First-principles data

crystal & symmetry & system & measured & functional & remark & result \\
\hline
Ti$_2$CN & C2/m & +3% uniaxial strain along [100], other dimensions held & - & r²SCAN & - & mean distance to the nearest neighbour 2.150 Å; shortest distance from C to its first shell of neighbours 2.148 Å; longest distance from C to its first shell of neighbours 2.176 Å \\
Y3NiLiCuAl3 & P-62c & +0.8% biaxial strain in the (0001) plane & - & BEEF-vdW & - & density of states within about 0.4 eV of the Fermi level 0.801 states/eV per atom \\
LaAu$_2$Si$_2$ & P4/nmm & - & - & r²SCAN & - & density of states within about 0.2 eV of the Fermi level 0.282 states/eV per atom; shear modulus (Hill average) 42.21 GPa; Young's modulus (Hill average) 113.0 GPa; elastic constant C11 156.8 GPa; elastic constant C12 93.33 GPa; elastic constant C13 94.00 GPa \\
NiCr$_2$SnO$_6$ & R3 & - & - & r²SCAN & - & volume 10.4 Å³ per atom \\
HoCoC & P4$_2$/mmc & - & - & PBEsol & - & net magnetic moment 1.42 μB per atom \\
Sn$_2$Pb$_7$Si & Cm & at 2 GPa & - & MACE-MPA-0 (machine-learned potential) & - & volume 36.2 Å³ per atom \\
BaZnCd$_6$ & P4/mmm & -1% biaxial strain in the (110) plane & - & PET-MAD-S 1.6 (machine-learned potential) & - & energy relative to the unstrained cell 0.852 meV/atom; mean in-plane stress, positive in tension -0.549 GPa \\
Fe$_3$AlInSi$_3$ & P$\bar{1}$ & +2% biaxial strain in the (001) plane, other dimensions held & - & HSE06 & - & calculated band gap 0.95 eV \\
RuNi$_2$Ga & P4/mmm & - & - & PBEsol & - & density 10.01 g/cm³; mean distance to the nearest neighbour 2.517 Å; lattice constant a 3.560 Å; lattice constant c 3.772 Å; mean distance from the Ru site to its 12 nearest neighbours 2.568 Å \\
Cs2KGaF6 & Fm-3m & +2% uniaxial strain along [001] & - & r²SCAN & - & mean electron effective mass 0.48 electron masses \\
stibnite antimony trisulfide & Pnma & +0.75% uniaxial strain along [001] & - & rev-vdW-DF2 & - & mean electron effective mass 0.44 electron masses \\
hcp copper & P6$_3$/mmc & - & - & BLYP & - & lowest optical phonon at the zone centre (negative if imaginary) 89.65 cm⁻¹ \\
NbZrN$_2$ & P$\bar{6}$m2 & - & - & r²SCAN & - & calculated band gap 0.00 eV \\
KUF$_6$ & R$\bar{3}$ & - & - & LDA+U & doubtful & lowest optical phonon at the zone centre (negative if imaginary) 102.7 cm⁻¹ \\
La$_3$SO$_3$ & R$\bar{3}$ & - & - & PBEsol & - & formation energy -3.13 eV per atom \\
TaTi2Mo13 & P4/mmm & - & - & PET-MAD-S 1.6 (machine-learned potential) & - & lowest optical phonon at the zone centre (negative if imaginary) 118.5 cm⁻¹ \\
CuMnO$_2$ & P$\bar{1}$ & -1% uniaxial strain along [100] & unstrained CuMnO2 (C2/m): volume = 11.38 Å³/atom (diffraction) & PBEsol & - & volume 11.1 Å³ per atom \\
Ti$_2$RuRhCo$_2$Al$_2$ & P$\bar{4}$m2 & - & - & r²SCAN & - & volume 13.1 Å³ per atom \\
HfSn$_4$Se$_{10}$ & P$\bar{3}$m1 & - & - & r²SCAN & - & hole mass (harmonic mean over directions) 0.309 m_e \\
Cs$_2$LuInI$_6$ & P4/mmm & P4/mmm order with 67% unlike pairs & - & r2SCANh & - & calculated band gap 1.91 eV \\
Mg2GeO4 & I-42d & -3% biaxial strain in the (001) plane & unstrained Mg2GeO4 (Fd-3m): refractive index = 1.769 (powder, at 589 nm, grain immersion in white light) & HSE06+BSE & - & refractive index at 589 nm with excitons 1.784 \\
Tl$_2$PdF$_3$Br & Amm2 & - & - & AM05 & - & calculated smallest direct gap 1.271 eV \\
Na2NiSnO4 & P2/m & spins parallel & - & MS-PBEl & - & net magnetic moment 0.25 μB per atom \\
LiAgScAlSe4 & Ama2 & - & - & PBEsol & - & energy relative to the I-4 order 63.20 meV/atom; hole mass (harmonic mean over directions) 1.098 m_e \\
HfMoS$_2$Te$_2$ & P3m1 & - & - & r2SCAN+D3(BJ) & - & formation energy -0.86 eV per atom \\
pyrite-type GeN2 & Pa-3 & +1% biaxial strain in the (001) plane & - & PBEsol & - & volume 8.7 Å³ per atom \\
Ru3Te2 & R32 & - & - & WC & - & density of states within about 0.2 eV of the Fermi level 1.377 states/eV per atom \\
Ag4CuCl5 & R3m & +1.6% biaxial strain in the (0001) plane & - & PBEsol & - & energy relative to the unstrained cell 0.603 meV/atom; mean in-plane stress, positive in tension 0.341 GPa \\
In$_4$GaB$_2$As$_7$ & Imm2 & - & - & MACE-MPA-0 (machine-learned potential) & - & shear modulus (Hill average) 24.10 GPa; Young's modulus (Hill average) 63.64 GPa; Poisson's ratio (Hill average) 0.321; Vickers hardness (empirical estimate) 3.639 GPa; longitudinal speed of sound in a polycrystal 4.137 km/s; transverse speed of sound in a polycrystal 2.127 km/s \\
ordered Ta$_{0.25}$Nb$_{0.75}$Fe$_2$ & R3m & no spin & - & HSE06 & doubtful: the cells may differ in a second way, such as a distortion that only some of them made, so their differences needn't come from the stated change & volume 12.3 Å³ per atom \\
ordered Ga$_{0.5}$Al$_{0.5}$Se & P$\bar{6}$m2 & on the lattice of GaAlTe2 & - & r2SCAN+D3(BJ) & - & mean distance to the nearest neighbour 2.532 Å; mean distance from the Se site to its 3 nearest neighbours 2.558 Å \\
KBa$_2$O$_6$Cl & R$\bar{3}$m & - & - & PBEsol & - & refractive index at 193 nm 2.462; extinction coefficient at 193 nm 0.427; long-wavelength refractive index (mean over directions) 1.980 \\